CaHg₂O₂ (C2/m, No. 12) by DFT (r2SCAN) → shear modulus G 22 GPa, elastic modulus (E) 57 GPa
Cu₂NiGe(100) surface (Pmmn, No. 59), slab: large by BEEF-vdW, on RPBE's structures → ΔE_ads of H* (DFT, BEEF-vdW) -0.29 eV, ΔE_ads of S* (DFT, BEEF-vdW) -1.15 eV, ΔE_H* − ΔE_S* from BEEF-vdW 0.87 eV
LuRuAl (Pnma, No. 62) by DFT (r2SCAN) → mass density 9.28 g cm⁻³, E_hull (compound itself excluded from the hull) 15 meV atom⁻¹, cohesive energy 5.36 eV atom⁻¹, electronic DOS g(E_F) 0.60 per eV per atom
NiRhTaTe₂ (Pnma, No. 62) by DFT (r2SCAN) → shear modulus G 17 GPa, elastic modulus (E) 45 GPa
Na₁₇Li₃H₂(CH₃)₂(CN₂)₈ (P1, No. 1) by r2SCAN+rVV10 → shear modulus G 22 GPa, elastic modulus (E) 57 GPa
NaLaSiO4 (Pnma) by an estimate of Ce³⁺'s light (PBEsol ΔSCF and a learned potential's force constants) → predicted Stokes shift ΔS of the Ce³⁺ activator 0.35 eV, estimated FWHM of each of the two Ce³⁺ emission bands at 300 K 251 meV
PbHfO₃ (R3̄c, No. 167) by r2SCAN+U → mass density 10.35 g cm⁻³
LaRuIrSi₂ (I4̄m2, No. 119) by DFT (r2SCAN) → mass density 9.13 g cm⁻³, E_hull (compound itself excluded from the hull) -21 meV atom⁻¹, cohesive energy 6.40 eV atom⁻¹, electronic DOS g(E_F) 0.45 per eV per atom
BiScS₃ (Pnma, No. 62) by r2SCAN+rVV10 → shear modulus G 35 GPa, elastic modulus (E) 90 GPa
LaSc2O4 (Cmcm), (001) surface by DFT (r2SCAN) → workfunction 3.1 eV
CsCu2NbSe2S2 (P-4) by r2SCAN+rVV10 → mass density 3.94 g cm⁻³, E_hull (compound itself excluded from the hull) 46 meV atom⁻¹, cohesive energy 4.32 eV atom⁻¹
ZnIn₃Al₃SnN₈ (P1, No. 1) by r2SCAN+rVV10 → bulk modulus K 169 GPa